Relaxed structures from a DFT study of Zn on Ba's site in BaTiO3 (R3m)

They can include metastable forms and reference structures, such as a clean host or a free molecule. Learned potentials proposed many of the starting structures, and made any amorphous part.

A periodic cell (Ba11O36Ti12Zn, charge +1, net moment 1 μB), relaxed in HSE06 with forces of up to 0.11 eV/Å left:
60
Lattice="-5.6797 6.5584 -4.6628 2.8399 8.198 4.6628 5.6797 6.5584 -4.6628" pbc="T T T"
Ba 0.052 9.88 -7.002
O 2.824 9.866 -6.978
O -2.84 9.788 -6.908
O -1.438 12.299 -6.882
O -0.032 14.762 -6.895
O 1.451 17.232 -6.869
O 1.384 12.345 -6.797
Ti -0.032 13.133 -6.034
O 2.828 6.563 -4.593
O -1.445 8.979 -4.554
O 4.234 9.066 -4.617
Ba 2.839 11.481 -4.647
O 1.405 18.887 -4.569
O -2.809 6.607 -4.524
O 1.351 9.049 -4.533
O -0.036 11.4 -4.53
O 1.474 14.027 -4.53
O 4.212 13.984 -4.548
O 2.877 16.455 -4.545
Ti 5.658 9.751 -3.663
Ti 0.024 9.827 -3.589
Ti 2.856 14.767 -3.595
Ba 2.852 8.195 -2.364
Ba 0.075 13.068 -2.4
Ba 5.67 13.075 -2.365
O -1.431 5.764 -2.277
Ba -2.886 8.186 -2.312
O 1.355 5.779 -2.221
O -0.022 8.152 -2.212
O -1.47 10.701 -2.187
O 1.444 10.659 -2.203
O 4.2 10.674 -2.203
O 2.838 13.081 -2.217
O 1.393 15.621 -2.224
O 4.326 15.617 -2.213
O -1.423 15.475 -1.981
Ti 0.024 6.551 -1.274
Ti -2.888 11.389 -1.259
Ti 2.856 11.465 -1.271
Ti 5.777 16.235 -1.199
Ti 0.102 16.462 -1.232
Zn -2.279 14.259 -0.701
Ba 2.832 4.917 -0.007
Ba 0.009 9.807 -0.001
Ba 5.668 9.828 -0.007
Ba 2.902 14.736 -0.023
O 1.389 2.543 0.112
O -0.035 4.883 0.098
O 1.441 7.39 0.083
O 4.223 7.403 0.127
O 1.384 12.314 0.114
O 4.332 12.334 0.119
O -1.409 12.672 0.079
O 2.868 9.795 0.161
Ti 2.819 8.157 1.031
Ti 5.77 13.123 1.024
Ti 0.116 12.988 1.243
O 2.785 6.562 2.446
O 1.395 9.022 2.425
Ba 2.9 11.425 2.351

A periodic cell (Ba11O36Ti12Zn, charge +1, net moment 1 μB), relaxed in HSE06 with forces of up to 0.14 eV/Å left:
60
Lattice="-5.6797 6.5584 -4.6628 2.8399 8.198 4.6628 5.6797 6.5584 -4.6628" pbc="T T T"
Ba -0.036 9.849 -6.987
O 2.88 9.802 -6.9
O 1.446 12.299 -6.87
O 0.04 14.794 -6.896
O 1.474 17.289 -6.878
O -1.365 12.333 -6.822
Ti 0.03 13.018 -5.961
Ti 2.743 8.256 -5.865
Ba -0.022 6.538 -4.646
O -2.793 6.572 -4.613
O 3.044 6.592 -4.591
O 1.461 8.997 -4.579
O -4.221 9.079 -4.585
Ba -2.828 11.463 -4.639
O 0.052 11.467 -4.568
Ba 2.852 11.461 -4.649
O 4.213 14.003 -4.563
O 2.818 16.46 -4.585
O -1.338 9.068 -4.543
O 4.329 9.122 -4.535
O 1.471 14 -4.549
Ti 2.779 14.71 -3.552
Ti 5.718 9.619 -3.546
Ti -0.018 9.768 -3.542
Ti 2.744 4.832 -3.414
Ba 5.555 13.023 -2.428
Ba -0.022 3.236 -2.276
O 2.872 3.364 -2.316
O 1.458 5.806 -2.3
Ba -2.824 8.149 -2.33
Ba 2.879 8.186 -2.324
O 0.031 8.257 -2.264
Ba -0.029 13.096 -2.334
O 2.828 13.133 -2.252
O -1.328 15.641 -2.255
O -1.341 5.805 -2.222
O -1.456 10.722 -2.245
O 1.466 10.702 -2.209
O 4.205 10.709 -2.185
O 1.416 15.62 -2.233
O 4.339 15.613 -2.204
O -2.843 13.228 -2.103
Ti -0.016 6.478 -1.201
Ti -2.843 11.36 -1.191
Ti 2.806 11.453 -1.246
Ti -0.066 16.222 -1.159
Zn 7.607 14.235 -0.693
O 0.041 5.006 0.009
Ba 0.003 9.806 0.001
Ba 5.66 9.826 0.025
O 1.474 7.429 0.136
O 4.219 7.423 0.142
O 2.822 9.85 0.136
O -1.328 12.279 0.116
O 1.393 12.349 0.121
O 4.33 12.373 0.11
O 7.17 12.485 0.079
Ti 2.85 8.2 1.063
Ti -0.055 13.072 1.052
O 1.489 8.99 2.58

A periodic cell (Ba11O36Ti12Zn, charge +4, net moment 2 μB), relaxed in DD-RSH-CAM:
60
Lattice="-5.6797 6.5584 -4.6628 2.8399 8.198 4.6628 5.6797 6.5584 -4.6628" pbc="T T T"
O 1.444 12.208 -6.978
O 2.892 9.715 -6.877
O -1.394 12.294 -6.877
O 0.059 14.675 -6.797
Ti 0.062 13.04 -6.089
O 2.306 19.721 -5.474
Ba 2.851 11.415 -4.712
O 1.606 19.007 -4.657
O 2.861 6.558 -4.563
O 4.593 8.874 -4.575
O -4.137 9.018 -4.551
O -1.402 8.983 -4.623
O 1.422 9.003 -4.596
O 0.011 11.365 -4.593
O 1.489 13.872 -4.583
O 4.241 13.925 -4.6
O 2.84 16.327 -4.641
Ti 0.013 9.822 -3.661
Ti 2.778 14.57 -3.578
Ti 2.685 5.123 -3.469
Ti 5.62 9.985 -3.451
Ba -0.012 3.396 -2.352
Ba -2.841 8.069 -2.39
Ba 2.901 8.217 -2.389
O 1.448 5.764 -2.274
O 4.309 10.623 -2.336
O -1.433 10.66 -2.299
O 1.471 10.685 -2.275
Ba -0.025 13.136 -2.34
O 2.849 13.104 -2.303
Ba 5.577 13.134 -2.35
O 1.364 15.543 -2.319
O 4.305 15.584 -2.253
O 0.068 17.951 -2.281
Ba 2.871 17.997 -2.328
O -1.331 5.76 -2.22
O 0.007 8.149 -2.226
O -4.162 10.739 -2.241
O -1.544 15.622 -1.956
Ti 0.101 16.432 -1.302
Ti 5.586 16.357 -1.284
Ti -0.083 6.634 -1.239
Ti 2.676 11.509 -1.226
Ti -2.708 11.119 -1.147
Ba 2.862 4.975 -0.039
Ba 0.01 9.799 0.002
Ba 5.642 9.794 -0.013
O 2.863 9.884 0.006
O -1.305 12.143 0.036
O 1.496 12.259 0
Ba 2.801 14.746 -0.016
O 0.042 4.861 0.111
O 1.45 7.414 0.134
O 4.442 12.349 0.094
O 0.06 14.604 0.087
O 4.117 7.414 0.377
Ti 2.736 8.386 0.98
Ti -0.114 13.121 1.014
O 1.44 8.937 2.435
Zn 2.654 8.915 4.037

A periodic cell (Ba11O36Ti12Zn, charge +1, net moment 1 μB), relaxed in DD-RSH-CAM with forces of up to 0.12 eV/Å left:
60
Lattice="-5.6797 6.5584 -4.6628 2.8399 8.198 4.6628 5.6797 6.5584 -4.6628" pbc="T T T"
Ba -0.031 9.848 -6.968
O 2.87 9.771 -6.943
O 1.447 12.243 -6.931
O -1.408 12.269 -6.865
O 1.435 17.184 -6.943
O -2.838 9.72 -6.822
O -0.024 14.676 -6.785
Ti -0.082 13.133 -5.949
Ba 2.806 11.489 -4.65
O 1.553 8.961 -4.649
O 0.014 11.358 -4.558
O -1.434 13.89 -4.554
O 1.494 13.917 -4.554
O 4.261 13.938 -4.602
O 2.851 16.313 -4.562
O 1.441 18.787 -4.607
O -2.819 6.468 -4.538
O 2.835 6.484 -4.543
O -1.425 8.978 -4.549
O 4.274 9.002 -4.54
Ti 2.858 14.731 -3.647
Ti -3.034 5 -3.536
Ti -0.138 9.899 -3.477
Ti 5.712 10.036 -3.384
Ba 0.002 3.378 -2.394
Ba -2.908 8.199 -2.347
Ba 2.826 8.201 -2.315
O -1.351 10.594 -2.306
O 4.289 10.613 -2.29
Ba -0.02 13.116 -2.328
Ba 5.687 13.182 -2.287
O 4.339 15.564 -2.266
O 1.428 5.743 -2.236
O -1.357 5.757 -2.222
O 0.035 8.132 -2.236
O 1.482 10.648 -2.249
O -2.828 13.006 -2.214
O 2.876 13.05 -2.243
O -1.372 15.503 -2.168
O 1.4 15.57 -2.225
Ti -0.04 6.579 -1.272
Ti 0.091 16.362 -1.259
Ti 2.721 11.543 -1.218
Ti 5.562 16.449 -1.246
Ti -2.899 11.655 -1.069
Ba 2.824 4.934 0.009
Ba 0.004 9.848 -0.001
Ba 5.664 9.838 0.021
O 1.487 12.253 0.001
Ba 2.829 14.747 0.004
O 1.091 2.283 0.111
O 0.031 4.891 0.129
O 2.882 9.76 0.135
O -1.395 12.247 0.066
O 4.357 12.312 0.127
O 1.474 7.423 0.157
Ti 2.85 8.199 1.066
Ti 5.661 13.217 1.091
O 1.562 8.998 2.603
Zn 2.943 8.981 3.987

A periodic cell (Ba11O36Ti12Zn, charge +1, net moment 1 μB), relaxed in DD-RSH-CAM:
60
Lattice="-5.6797 6.5584 -4.6628 2.8399 8.198 4.6628 5.6797 6.5584 -4.6628" pbc="T T T"
Ba -0.056 9.873 -7.014
O 2.838 9.782 -6.918
O 1.432 12.3 -6.901
O 0.028 14.762 -6.898
O -1.384 12.342 -6.814
O 1.5 17.262 -6.843
Ti 0.019 13.131 -6.051
Ba -2.835 11.461 -4.65
Ba 2.858 11.498 -4.679
O -2.83 6.562 -4.608
O 1.443 8.981 -4.571
O -4.239 9.072 -4.615
O 1.483 14.001 -4.558
O 4.211 14.001 -4.554
O 2.824 16.441 -4.559
O 2.772 6.618 -4.504
O -1.339 9.044 -4.529
O 4.286 9.105 -4.548
O 0.049 11.392 -4.54
Ti 5.692 9.75 -3.664
Ti 0.012 9.825 -3.616
Ti 2.827 14.765 -3.61
Ba -2.848 8.168 -2.37
Ba 5.607 13.044 -2.39
Ba 0.011 13.092 -2.38
O 2.84 3.313 -2.311
O 1.433 5.77 -2.264
Ba 2.888 8.229 -2.31
O -1.345 5.791 -2.204
O 0.036 8.148 -2.207
O -1.432 10.657 -2.225
O 1.463 10.67 -2.204
O 4.197 10.692 -2.17
O -2.779 13.107 -2.202
O 2.828 13.089 -2.229
O -1.409 15.583 -2.219
O 1.338 15.619 -2.221
O 4.291 15.62 -2.229
Ti 0.002 6.564 -1.283
Ti -2.782 11.378 -1.266
Ti 2.818 11.478 -1.274
Ti -0.105 16.239 -1.201
Ti 5.578 16.466 -1.245
Ba 0.023 9.818 -0.006
Ba 5.666 9.82 -0.01
Ba 2.769 14.737 -0.031
O 0.025 4.871 0.115
O 1.464 7.386 0.141
O 4.241 7.428 0.104
O -1.404 12.323 0.086
O 1.336 12.35 0.114
O 4.284 12.326 0.133
O 7.061 12.667 0.082
O 2.797 9.789 0.174
Ti 2.873 8.151 1.04
Ti -0.099 13.123 1.013
Ti 5.562 12.983 1.245
Ba 2.768 11.435 2.343
O 1.399 8.903 2.715
Zn 2.298 7.683 3.969
